First-principles data

According to GGA-PBEsol, the lanthanum iron oxide LaFeO3 (Pm-3m) has a ΔE_f of -2.49 eV per atom. Experimentally, LaFeO3 (Pnma) has a formation enthalpy of -1374 kJ/mol (298 K).

According to DFT-LDA, δ′-NbN (P63/mmc) (NiAs-type before relaxation) (remark: doubtful: it includes the strain energy of another functional's geometry) has a ΔE_f of -1.61 eV per atom. When NbN (phase not stated) is measured, the formation enthalpy is -56.2 kcal/mol (298 K).

According to PW91, the sodium strontium tantalum sulfide NaSr2TaS6 (Fm-3m) (remark: doubtful: it includes the strain energy of another functional's geometry) has a ΔE_f of -1.26 eV per atom.

According to GGA-PBEsol, the V-Au compound VAu7 (Fm-3m) has a ΔE_f of 0.06 eV per atom.

At the GGA-PBE level, TiNbRu4PtAl3 (Amm2) (remark: doubtful: it includes the strain energy of another functional's geometry) shows a ΔE_f of -0.67 eV per atom.

According to GGA-PBE, the Rh-Ni-Cu compound RhNiCu (Fmm2) has a ΔE_f of 0.16 eV per atom.

According to SevenNet-0 (machine-learned potential), Hf2N2Te (P-3m1) has a ΔE_f of -1.47 eV per atom.

According to DFT-LDA, the Zr-Sn-Al compound Zr2Sn3Al3 (P-4m2) has a ΔE_f of -0.26 eV per atom.

At the r²SCAN level, the Ag-Au-Sn compound Ag2AuSn (F-43m) shows a ΔE_f of 0.00 eV per atom.

According to SevenNet-0 (machine-learned potential), the yttrium lead oxide Y2Pb2O7 (Fd-3m) has a ΔE_f of -1.88 eV per atom.

At the r2SCAN+SOC level, Ti3Si (P42/n) (remark: doubtful: it includes the strain energy of another functional's geometry) shows a ΔE_f of -0.53 eV per atom.

According to MACE-MPA-0 (machine-learned potential), the Zr-Co-Au-Sn compound Zr2CoAuSn2 (R3m) has a ΔE_f of -0.55 eV per atom.